Calculated properties

AuIn, (110) film, about 8 Å thick by PBE => calculated VBM–CBM gap 0.0 eV
orthorhombic Ge7Si (Cmm2, No. 35), Mn(Ge) (site 4 of 4), biaxial ε∥ = -1% on (110), doping level 1/28 by PBE => net spin magnetization integrated over the cell 3 μ_B, maximum site-projected spin moment 3.710 μ_B
tetragonal Pb5SeTe4 (I4/mmm, No. 139), (110) surface plane, 12.8-Å-thick slab by PET-MAD-S 1.6 (machine-learned potential) => surface energy σ 0.2 J/m^2
beta-Ge3N4 (P63/m), (0001) surface, 7.8 Å film by r²SCAN => IP 6.2 eV
monoclinic Cu5Ni2 (C2/m, No. 12), (001) surface plane, 14.9-Å-thick slab by r²SCAN => DOS within ~0.2 eV of EF 0.586 states/eV per atom
tetragonal GeSc2Te4 (I-4m2, No. 119), (100) surface plane, 8.9-Å-thick slab by HSE03 => EA 4.0 eV
orthorhombic AlKSeTe (Fmmm, No. 69), Pb(Al), substituted fraction x = 1/8 by PBE => lattice parameter a 6.929 Å, lattice parameter b 11.98 Å, c lattice constant 12.14 Å, mean dopant-site bond length (CN = 4) 2.931 Å, relative variation of the volume per atom 2.629 %
Mo2W, (110) slab, thickness ~9 Å, Ta replacing the outermost Mo atoms by PBEsol => DOS within ~0.2 eV of EF 0.752 states/eV per atom
monoclinic tantalum diphosphide (C2/m, No. 12), (100) surface plane, 11.6-Å-thick slab by LDA (remark: doubtful: it includes the strain energy of another functional's geometry) => surface energy σ 2.9 J/m^2
trirutile iron(III) tellurate, (001) surface plane, 13.4-Å-thick slab by PBE (remark: not the ground state) => maximum site-projected spin moment 3.426 μ_B
monoclinic C5HfNbTa3 (Cm, No. 8) by MACE-MPA-0 (machine-learned potential) => formation energy per atom -0.2 eV/atom
monoclinic zinc metavanadate (C2, No. 5), Vac(O)^0 (site 3 of 3), 36 atoms per supercell, pure elements as reference by PBE => defect formation enthalpy ΔHf 3.8 eV
orthorhombic N3Ti2Zr (Immm, No. 71), (001) surface plane, 13.9-Å-thick slab by PBE => DOS within ~0.2 eV of EF 0.397 states/eV per atom
monoclinic ClGa2ITe2 (P2/m, No. 10), isolated sheet, 3-layer slab by HSE06@PBE (remark: doubtful) => IP 6.5 eV
cubic Au3Zn (Pm-3m, No. 221), (111) surface plane, 11.6-Å-thick slab by LDA (remark: doubtful: it includes the strain energy of another functional's geometry) => surface energy σ 1.3 J/m^2
Br2CoCrS2, V(Co)^0 in a sheet, 36 atoms per supercell, pure elements as reference by PBEsol => defect formation enthalpy ΔHf 1.9 eV
hexagonal AuPt (P-6m2, No. 187), (11-20) surface plane, 9.7-Å-thick slab by LDA => surface energy σ 2.2 J/m^2
InAl7N4P4 (Cm), Ge substituting for Al (site 7 of 7), 14.3% Ge by r²SCAN => lattice parameter a 24.03 Å, lattice parameter b 3.501 Å, c lattice constant 6.142 Å, mean dopant-site bond length (CN = 2) 2.184 Å, relative variation of the volume per atom 1.903 %
orthorhombic Hf3O8Zr (Amm2, No. 38), V(O)^0 (site 2 of 6), 24 atoms per supercell, pure elements as reference by PBE => defect formation enthalpy ΔHf 5.8 eV
tetragonal HfO8Zr3 (P-4m2, No. 115), La(Zr) (site 1 of 2), 16.7% La substitution by revTPSS (remark: doubtful) => net spin magnetization integrated over the cell 0.120 μ_B, maximum site-projected spin moment 0.009 μ_B
rhombohedral Ge2SiSn (R3m, No. 160) by PBE+D3(BJ) (remark: doubtful: it includes the strain energy of another functional's geometry) => formation energy per atom 0.1 eV/atom
BiI3-type iron(III) chloride, isolated sheet, 2-layer slab by HSE06 (remark: not the ground state) => maximum site-projected spin moment 4.122 μ_B
orthorhombic Ge2Pb2SSeTe2 (Pmm2, No. 25) by SevenNet-l3i5 (machine-learned potential) => cell volume per atom 29 Å3/atom
trigonal GeSeSn2Te2 (P3m1, No. 156), (11-20) surface plane, 4.3-Å-thick slab by PBEsol => IP 4.7 eV
BeGeAs2 (R3m) by RPBE (remark: doubtful) => compression modulus 60 GPa
rhombohedral Al2As3In2Sb (R3m, No. 160), Sn(Sb), substituted fraction x = 1/4 by PBE (remark: doubtful: it includes the strain energy of another functional's geometry) => ΔE_sub 0.5 eV
rhombohedral Pb2SeTe (R-3m, No. 166) by HSE06 => calculated Eg (direct) 0.878 eV [expt.: PbSe0.5Te0.5 (alloy, Fm-3m): band gap 0.3 eV (300 K, optical gap)]
trigonal Cd3SSe2 (P-3m1, No. 164), As(S), substituted fraction x = 1/4 by PBEsol (remark: doubtful) => DOS within ~0.4 eV of EF 0.263 states/eV per atom
Ru3Rh2NiAl6 (C2/m), neutral Al vacancy (next to 2 Ni, 2 Rh and 4 Ru), 24-atom cell, from the pure elements by AM05 (remark: doubtful: it includes the strain energy of another functional's geometry) => defect formation enthalpy ΔHf 4.4 eV
rhombohedral Ag2BiLi4Pb (R3m, No. 160) by PBEsol => formation energy per atom -0.3 eV/atom
W2S3Se (Pm), sheet, 1 layer by vdW-DF-C09 (remark: doubtful) => EA 3.8 eV
Mg2H2O3 (P-3m1), P substituting for O (6-fold site), 1 in 12 by r2SCAN+D3(BJ) => calculated largest energy gap near the Fermi level 1.687 eV, calculated energy gap between occupied and unoccupied states 0.000 eV